- rhombohedral Nb1 Re1 S2 Se2 in R3m, +3% biaxial strain in the (0001) plane: LDA (VWN) (remark: doubtful: the average over energy may be far from the value at the Fermi level itself, and can even change the other way) density of states N(E) averaged over approximately EF ± 0.2 eV 0.658 states/eV per atom
- B2 ScRu: r2SCAN elastic modulus C44 45.08 GPa, melting point 1903 K, ν_VRH 0.334, longitudinal wave speed cL in a polycrystal 5.542 km/s, polycrystalline transverse sound velocity 2.765 km/s, elastic-constant Debye temperature TD 363.8 K; vs experimental value: melting point 2210 °C (CsCl type)
- cadmoselite (cadmium selenide): PBE minimum optical phonon frequency ω_min at the Γ point (imaginary modes negative) 30.68 cm⁻¹
- h-scandium mononitride: r2SCAN mean atomic volume 14 Å³ per atom; vs experimental value: ScN (Fm-3m): volume 11.39 Å³/atom (diffraction)
- monoclinic Al1 As3 Ga3 N1 in Pm: PBEsol mean atomic volume 19 Å³ per atom
- cubic scandium titanium nitride Sc3TiN4 in Pm-3m: RPBE (remark: without LO-TO splitting) maximum zone-center phonon frequency (no LO-TO splitting) 542 cm⁻¹
- Zn2Sn2P3As in C2, +2% biaxial strain in the (010) plane, other dimensions held: PBEsol+U me* 0.05 m_0
- SnIn2 in Fm-3m: PBE mean atomic volume 32 Å³ per atom
- monoclinic hafnium titanium nitride Hf2TiN3 in P2/m: PBE D_calc 11.17 g/cc, mean nearest-neighbour distance 2.207 Å, unit-cell edge length a 5.469 Å, lattice parameter b 3.153 Å, lattice parameter c 7.708 Å, lattice parameter β (conventional cell) 90.01 deg
- monoclinic Ca2 Cl2 N2 Si1 in C2/m, at 2 GPa: PBEsol mean atomic volume 18 Å³ per atom
- monoclinic rubidium potassium chloride Rb2K3Cl5 in C2/m, -1% biaxial strain in the (001) plane: SevenNet-0+D3(BJ) (machine-learned potential) E_strain 0.543 meV atom⁻¹, average of the two in-plane principal stresses (tension taken as positive) -0.309 GPa
- monoclinic vanadium tantalum niobium oxide V2TaNbO8 in C2/m: r2SCAN density of states N(E) averaged over approximately EF ± 0.4 eV 0.412 states/eV per atom, electron spin polarization in an energy window around EF 85.88 %, largest local spin magnetic moment μ_spin 1.638 Bohr magnetons
- orthorhombic gold aluminum tin oxide AuAlSn2O6 in Pmm2, at 5 GPa: PBE (remark: doubtful) density of states N(E) averaged over approximately EF ± 0.2 eV 0.177 states/eV per atom
- monoclinic FeCo2Pd intermetallic in P2/m: SevenNet-l3i5 (machine-learned potential) mean atomic volume 13 Å³ per atom
- manganese aluminum boride MAB phase: PBEsol (remark: doubtful: it includes the strain energy of another functional's geometry) E_f -0.5 eV/atom
- tetragonal Fe2PtCo intermetallic in I4/mmm: PBEsol mean atomic volume 12 Å³ per atom